Computed values

Task: estimate the r²SCAN+SOC result for RhFeSi₂ (space group P4/mmm, tetragonal) (on the lattice of FeCoSi2).
Answer: net spin moment 0.26 μ_B/atom

Q: What does r²SCAN give for Cu₈Ni₂IrCo (space group I4/mmm, tetragonal)?
A: The net spin moment is 0.24 μ_B/atom.

Q: What does r²SCAN give for InIrMn₂ (space group F-43m, cubic) (remark: not the ground state)?
A: The net spin moment is 2.03 μ_B/atom.

Q: What does r²SCAN+SOC give for PbMn₃ (space group Pm-3m, cubic) (remark: not the ground state)?
A: The net spin moment is 3.01 μ_B/atom.

Task: estimate the GGA-PBEsol result for CdAg₂Ce (space group Fm-3m, cubic) (on the lattice of CeAg2In).
Answer: net spin moment 0.18 μ_B/atom

Q: What does OFR2 give for AlCo₃ (space group Fm-3m, cubic)?
A: The net spin moment is 1.05 μ_B/atom.

Task: estimate the AM05 result for Fe₁₀TiHf (space group C2/m, monoclinic) (remark: doubtful).
Answer: net spin moment 1.66 μ_B/atom

Task: estimate the r²SCAN result for MgFeNi2C (space group P4/mmm) (-1% uniaxial strain along [100]).
Answer: net spin moment 0.39 μ_B/atom

Task: estimate the LDA (VWN) result for Ni₂CoFe₃ (space group Pmmm, orthorhombic).
Answer: net spin moment 1.62 μ_B/atom

Q: What does GGA-PBEsol give for gadolinium tantalate (GdTaO₄) (space group P2/c, monoclinic) (+2% biaxial strain in the (001) plane)?
A: The net spin moment is 1.17 μ_B/atom.
Experiment gives unstrained GdTaO4 (C2/c) a saturation moment per atom of 1.147 μB (powder, saturating magnetisation at 2 K and 9 T).

Q: What does SCAN+rVV10 give for SmKSe₂ (space group R-3m, rhombohedral) (at 1.5 GPa)?
A: The net spin moment is 1.25 μ_B/atom.

Q: What does HSE give for Mn₂Pb₂S₃Te (space group Pm, monoclinic) (remark: not the ground state)?
A: The net spin moment is 1.25 μ_B/atom.